Computed values

hybrid DFT (HSE06) predicts that a substitutional zinc impurity at the silver site (ZnAg) (site 1 of 3) in Ag2SnTe3 [Fdd2] (on 1 of 8 sublattice sites) has a calculated largest gap near E_F of 0.514 eV and a calculated energy separation between the highest filled and lowest empty states of 0.000 eV. In the lab, undoped Ag2SnTe3 (phase not stated) shows a band gap of 0.08 eV (electrical).

HSEsol predicts that Sn substituting for V in scheelite-type LuVO4 [I41/a] (1 in 4) has a calculated largest gap near E_F of 3.432 eV, a calculated energy separation between the highest filled and lowest empty states of 0.055 eV, a net spin magnetisation per cell of 1 μ_B and a highest spin magnetic moment among all atomic sites of 0.246 μ_B. Measurements on undoped LuVO4 (I41/amd) find a band gap of 3.79 eV (normal-incidence reflectance maximum).